crystal & space group & case & theory & remark & result & experimental value \\
\hline
B₆O & R3̄m & ε_[11̄00] = +0.8%, uniaxial & DFT-PBEsol & - & volume 7.3 Å³ per atom & unstrained B6O (R-3m): volume = 7.37 Å³/atom (diffraction) \\
Sc₃InO₄Se₂ & Amm2 & - & MACE-MPA-0 (machine-learned potential) & - & volume 15.3 Å³ per atom & - \\
Bi₂Te₃ & - & free-standing 2D crystal & PBEsol+D3(BJ) & without LO-TO splitting & maximum zone-center phonon frequency (no LO-TO splitting) 155 cm-1 & - \\
B₂NP & P3m1 & - & PET-OMat-S (machine-learned potential) & - & volume 8.8 Å³ per atom & - \\
BAlNP & Pmc2₁ & - & DFT-PBEsol & - & incompressibility 168 GPa & - \\
ordered MgS₀.₅Se₀.₅ & P4̄m2 & - & revPBE & - & volume 26.2 Å³ per atom & - \\
ordered Ge₀.₂₅Si₀.₇₅ & Pm & - & GFN1-xTB (tight binding) & without LO-TO splitting & maximum zone-center phonon frequency (no LO-TO splitting) 438 cm-1 & Ge0.25Si0.75 (diamond-type random alloy, Fd-3m): highest zone-centre phonon = 502 cm⁻¹ (film, 300 K, Raman scattering) \\
In2GaAlAs4 & P-4m2 & - & DFT-PBEsol & - & formation enthalpy -0.27 eV/atom & - \\
Al3Ag & Pm-3m & - & DFT-PBEsol & - & ρ_calc 4.776 g/cm^3; average nearest-neighbour interatomic distance 2.852 Å; length of lattice vector a 4.034 Å; ⟨d⟩ from the Al site to its 12 NNs 2.852 Å & - \\
Heusler TiFe₂Sn & - & biaxially strained by -0.5% in the (001) plane & LAK & - & strain energy 1.061 meV atom⁻¹; mean biaxial stress (tension positive) -2.178 GPa & - \\
LiI & P6₃mc & - & DFT-PBEsol & without LO-TO splitting & maximum zone-center phonon frequency (no LO-TO splitting) 307 cm-1 & LiI (Fm-3m): highest zone-centre phonon = 144 cm⁻¹ (film, far-infrared transmission) \\
LiZnAuSn & F4̄3m & under an applied pressure of 1.5 GPa & WC & - & near-Fermi-level density of states (DOS, window half-width ≈ 0.2 eV) 0.240 states/eV per atom; mean carrier speed at the Fermi energy 10.55 10⁵ m/s & - \\